First-principles data

Crystal  Symmetry  Case  measured  Method  V/N [Å3/atom]
MoPt$_{3}$TeSe$_{7}$  P3m1  at a pressure of 1 GPa  -  r²SCAN+rVV10  21.5
Hf2MnSe4  C2/m  -  -  DFT (PBEsol)  20.5
Cu$_{4}$CaSb$_{12}$  Im$\bar{3}$  -  -  DFT (PBEsol)  24.3
Hf4Ni4BiSb3  Fmm2  -  -  r²SCAN+D3(BJ)  20.8
Ni$_{4}$Ta$_{3}$  I4/mmm  -2% uniaxial strain parallel to [100]  -  MACE-MPA-0 (machine-learned potential)  13.9
Ti4Pd2Si3Ge  Amm2  -  -  DFT (r2SCAN)  15.0
NiBaBr$_{6}$  R$\bar{3}$m  -  -  DFT (PBEsol)  27.4
CoMg$_{2}$As$_{2}$O$_{8}$  P$\bar{1}$  -  -  PET-OMat-S (machine-learned potential)  12.7
SnZnNa$_{2}$SSe$_{3}$  Cm  -  -  DFT (LDA)  24.1
Hg$_{3}$CdS$_{4}$  P$\bar{4}$3m  (110) in-plane biaxial strain of +3%  -  MACE-MPA-0+D3(BJ) (machine-learned potential)  26.6
Pd$_{4}$NiIr  Amm2  (001) in-plane biaxial strain of +0.75%  -  MACE-MPA-0 (machine-learned potential)  14.7
Cu2In2Se2TeS  P1  -  -  DFT (PBEsol)  24.5
AgSr$_{5}$  P4/mmm  (100) in-plane biaxial strain of -2%  -  DFT (r2SCAN)  45.0
Ti$_{2}$TaHfO$_{8}$  C2/m  (001) in-plane biaxial strain of +4.5%  -  DFT (PBEsol)  11.6
W$_{3}$Nb$_{2}$Ta$_{3}$  Immm  -  -  DFT (r2SCAN)  17.1
MgZnSc4Se8  F-43m  +1% biaxial strain in the (001) plane  -  MACE-MPA-0 (machine-learned potential)  25.1
InLaS$_{2}$  R$\bar{3}$m  (0001) in-plane biaxial strain of +1.5%  -  DFT (r2SCAN)  29.5
CdPb3Zn2O6  Cmm2  -  -  r²SCAN+rVV10  16.9
GaCrCo$_{2}$O$_{6}$  R3  (0001) in-plane biaxial strain of +1.6%  -  MACE-MPA-0 (machine-learned potential)  9.9
GaZnY  Imm2  -1% uniaxial strain parallel to [001]  -  CHGNet 0.3.0 (machine-learned potential)  20.2
6H-silicon carbide  P6$_{3}$mc  initial space group P63mc, form 1  volume 10.36 Å³/atom (6-layer polytype, diffraction)  MS-B86bl  10.5
IrNiCsCl$_{6}$  P312  -  -  DFT (PBEsol)  28.0
Pt$_{2}$TiS$_{2}$Se$_{4}$  P$\bar{3}$m1  -  -  rev-vdW-DF2  20.6
AlSnGaNi$_{2}$  P2$_{1}$/m  -  -  r²SCAN+rVV10  14.8
CrNbN2  Cm  -  -  TM  9.8
CuPrO$_{3}$  R$\bar{3}$c  -  -  SevenNet-0 (machine-learned potential)  11.6
FeMn$_{3}$Nb$_{4}$  Pmmm  (010) in-plane biaxial strain of -0.8%  -  DFT (PBEsol)  13.7
Fe$_{2}$TeS$_{6}$  P4$_{2}$/mnm  at a pressure of 10 GPa  -  DFT (PBEsol)  16.3
AlTlZn$_{2}$Cl$_{4}$  Cm  -  -  DFT (r2SCAN)  27.4
GaSc$_{3}$O  Pmmm  -  -  MACE-MPA-0 (machine-learned potential)  17.1
InTlF$_{6}$  R$\bar{3}$  -  -  SevenNet-0 (machine-learned potential)  16.6
FeTeSe  P2/m  -  -  PET-OMat-S (machine-learned potential)  19.0